| crystal | symmetry | case | functional | remark | result | measured |
|---|---|---|---|---|---|---|
| Ta2VSi2 | P4/mbm | - | PET-OMAD-S (machine-learned potential) | - | lowest optical phonon frequency at Γ (imaginary shown as negative) 79.50 1/cm | - |
| Nb3Sb | Pm-3n | at 2 GPa | PET-OMAD-S (machine-learned potential) | without LO-TO splitting | highest-frequency Γ mode without LO–TO splitting 239 1/cm | Nb3Sb (Pm-3n) at ambient pressure: highest zone-centre phonon = 264.6 cm⁻¹ (single crystal, 33 K, Raman scattering) |